* orthorhombic boron nitride (space group Fmm2): rev-vdW-DF2 calculated band gap 3.38 eV; vs measured: BN (phase not stated): band gap 6.4 eV (300 K, indirect)
* rock-salt barium sulphide: DFT-r2SCAN calculated band gap 2.58 eV; vs measured: band gap 4.0 eV
* tetragonal ordered In$_{0.25}$Ga$_{0.75}$As (space group I$\bar{4}$2m): HSE06@PBE calculated band gap 0.85 eV; vs measured: In0.25Ga0.75As (alloy, F-43m): band gap 1.18 eV (film, strained on GaAs, optical measurement)
* rhombohedral barium titanium oxide, (0001) plane strained biaxially by +1.5%: GW (G0W0@LDA) calculated band gap 4.11 eV; vs measured: unstrained BaTiO3 (tetragonal, P4mm): band gap 3.3 eV
* tetragonal ordered Sc$_{0.5}$Al$_{0.5}$N (space group P$\bar{4}$m2), (001) plane strained biaxially by -1%: HSE03 calculated band gap 3.19 eV
* trigonal Al$_2$GaP$_2$As (space group P3m1), under biaxial strain of +3% in the (0001) plane, other dimensions fixed: GW (G0W0@PBEsol) calculated band gap 1.87 eV
* Sr2ZnN2 (space group I4/mmm), +2.25% biaxial strain in the (001) plane, other dimensions held: TASK calculated band gap 1.88 eV
* cubic lithium zinc nitride (space group F$\bar{4}$3m), P = 10 GPa: HSE03 calculated band gap 2.12 eV; vs measured: LiZnN (F-43m) at ambient pressure: band gap 1.98 eV (photoacoustic spectroscopy)
* rock-salt strontia, P = 12 GPa: GW (G0W0@PBE) calculated band gap 4.83 eV; vs measured: SrO (Fm-3m) at ambient pressure: band gap 6.0 eV
* AlB2-type scandium diboride (space group P6/mmm), shear strain of +0.75% between the [11$\bar{2}$0] and [1$\bar{1}$00] directions: WC calculated band gap 0.00 eV; vs measured: unstrained ScB2 (P6/mmm): band gap 0 eV (a metal, no gap)
* cubic ordered K$_{1.25}$Na$_{0.75}$S (space group P$\bar{4}$3m): DFT-HSE06 calculated band gap 3.30 eV
* cubic PtZrGe (space group F$\bar{4}$3m), (111) plane strained biaxially by +1%: GW (G0W0@PBE) calculated band gap 1.38 eV